Calculated properties

Crystal, Space group, System, Theory, Remark, Result, experiment
TaNb4N5, P-6m2, -2.4% biaxial strain in the (11-20) plane, PBE, -, density of states within about 0.2 eV of the Fermi level 0.096 states/eV per atom, -
Co2NiPt, I4/mmm, -, revPBE, -, net magnetic moment 1.18 μB/atom, -
Sn2Ge3, Cm, -, r2SCAN, -, volume 27.5 Å³/atom, -
Ga2AlP2As, P3m1, "-3.6% biaxial strain in the (0001) plane, other dimensions held", PBE, -, "hole mass (harmonic mean over directions) 0.239 m_e; energy relative to the unstrained cell 35.54 meV/atom; mean in-plane stress, positive in tension -7.867 GPa", -
rhombohedral perovskite KNbO3, -, -, PW91, without LO-TO splitting, highest zone-center phonon frequency 576 cm-1, highest zone-centre phonon = 600 cm⁻¹ (A1(TO) frequency)
Mg3Zn5Se8, Pm, -, MACE-MPA-0 (machine-learned potential), -, bulk modulus 52 GPa, -
NaCl-type SnSe, -, -, PET-MAD-S 1.6 (machine-learned potential), -, formation energy -0.42 eV/atom, SnSe (Pnma): formation enthalpy = -88.7 kJ/mol
Li2FeP2S6, P312, +1.5% biaxial strain in the (0001) plane, MACE-MPA-0 (machine-learned potential), -, volume 19.6 Å³/atom, -